L10 NiCu in P4/mmm; r2SCAN (remark: doubtful); density of electronic states g(E) within roughly 0.2 eV on either side of the Fermi level: 1.036 states/eV per atom
In3 N4 Sc1 in Cm; r2SCAN; calculated smallest direct gap: 1.105 eV
Hf1 S8 Zr3 in C2/m; PBEsol; average distance from the S site to its 4 nearest neighbors: 2.683 Å
GaAlP2 in P-4m2; PET-OMAD-S (machine-learned potential); atomic volume: 20.3 A^3/atom
ZrTiVN in P-6m2, -3% biaxial strain in the (0001) plane; PBEsol; relative change in the (0001) interplanar spacing: 2.020 %
MoAl5 in P6322, +2% uniaxial strain along [0001]; EAM (force field); strain energy Es: 1.524 meV/atom; σ (uniaxial, tension positive): 1.406 GPa
InB2Sb3 in P3m1; LDA; density of electronic states g(E) within roughly 0.2 eV on either side of the Fermi level: 0.373 states/eV per atom
N4 Nb3 Ta1 in Pm-3m; PBEsol (remark: doubtful); density of electronic states g(E) within roughly 0.2 eV on either side of the Fermi level: 0.412 states/eV per atom
TaTi2NiSi4 in Pm; PBEsol (remark: doubtful: it includes the strain energy of another functional's geometry); formation enthalpy: -0.56 eV/atom
Hf1 Si2 V1 in R-3m; PBEsol; atomic volume: 15.2 A^3/atom
Ag1 Se1 Te1 Ti1 in R3m, pressurized to 8 GPa; PBEsol; density of electronic states g(E) within roughly 0.2 eV on either side of the Fermi level: 0.667 states/eV per atom; average Fermi velocity: 3.736 10⁵ m/s
Co1 Fe1 Ni1 Re1 in Pmmm; WC (remark: not the ground state; doubtful: it includes the strain energy of another functional's geometry); formation enthalpy: 0.09 eV/atom
Al1 P1 S4 in P-42c, under biaxial strain of +2% in the (001) plane; PET-MAD-S 1.6+D3(BJ) (machine-learned potential); atomic volume: 24.5 A^3/atom [lab value: unstrained Al1 P1 S4 (P222): volume = 23.99 Å³/atom (diffraction)]
Ni1 Pd1 in P-6m2, under biaxial strain of +1.5% in the (10-10) plane; PBE; density of electronic states g(E) within roughly 0.2 eV on either side of the Fermi level: 2.057 states/eV per atom; average Fermi velocity: 1.960 10⁵ m/s; spin polarisation of the electronic states near the Fermi level: -82.78 %; largest atomic spin magnetic moment: 0.892 μB; strain energy Es: 4.481 meV/atom; mean in-plane stress (negative in compression): 3.504 GPa
Mo6Co7 in R-3m, -0.8% biaxial strain in the (0001) plane; PBEsol; a: 4.650 Å; c lattice constant: 25.25 Å; D_calc: 10.41 g/cm^3; nearest-neighbor distance averaged over all atoms: 2.440 Å; shortest Mo nearest-neighbour distance: 2.495 Å; longest center-to-vertex distance in the Mo coordination polyhedron: 2.974 Å [lab value: unstrained Mo6Co7 (W6Fe7 type (D8_5), R-3m): a = 4.767, c = 25.65 Å (ideal composition, hexagonal axes, X-ray diffraction)]
Cd1 Ge1 H2 O4 in Pm, under biaxial strain of -1% in the (001) plane; HSE06@PBE; calculated smallest direct gap: 3.183 eV